Calculations on Co3NiSi4 (R3, #146) ((11-20) plane strained biaxially by +2%) with DFT-PBEsol (remark: doubtful) yield an energy relative to the unstrained cell of 10.68 meV/atom.
Calculations on CdHgBe3Se5 (Imm2, #44) (ε_[100] = -2.4%, uniaxial) with vdW-DF2 yield a mean electron effective mass of 0.15 m_e.
Calculations on a sheet of GeGa2Te4 with LDA (VWN) yield a density of states within about 0.2 eV of the Fermi level of 0.294 states/eV per atom.
With DFT-r2SCAN, we obtain for EuSnN2 (P3m1, #156) (+1.6% biaxial (0001) strain at constant perpendicular cell length) (remark: doubtful) a spin polarisation near the Fermi level of 82.76 %.
With DFT-PBEsol, we obtain for ordered ZnS0.5Se0.5 (P3m1, #156) a hole mass (harmonic mean over directions) of 0.365 m_e.
Experimentally, unstrained PdMn (CuAuI type, P4/mmm) has an ordered moment of 4.4 μB (for Mn, 298 K, neutron diffraction). With WC, we obtain for PdMn (Pm-3m) (on the lattice of NiMn) a density of states within about 0.2 eV of the Fermi level of 0.812 states/eV per atom, a mean Fermi velocity of 4.492 10⁵ m/s, a spin polarisation near the Fermi level of -35.88 % and a largest spin moment on one atom of 3.459 μB.
In experiments on unstrained TlBiS2 (R-3m), the volume is 26.59 Å³/atom (295 K, diffraction). With DFT-PBEsol, we obtain for TlBiS2 (R-3m, #166) (ε_[11-20] = -2.4%, uniaxial) a volume of 25.9 Å³/atom.
With DFT-HSE06, we obtain for CuZnO2 (P21/m, #11) a calculated band gap of 0.00 eV.